NaMo3Se3 [P63/mmc] by r2SCAN+rVV10 -> bulk modulus 44 GPa
LiSrAs [Pnma] by r2SCAN+rVV10 -> volume 22.9 Å³/atom [experiment: volume 23.13 Å³/atom (295 K, diffraction)]
Cs2Mg2PtTiSb2O12 [P312] by r2SCAN meta-GGA -> shear modulus 25 GPa, Young's modulus 66 GPa
NaTiBi [I4/mmm] by r2SCAN+rVV10 (remark: the magnetic order is undecided) -> magnetic moment 0.46 μB/atom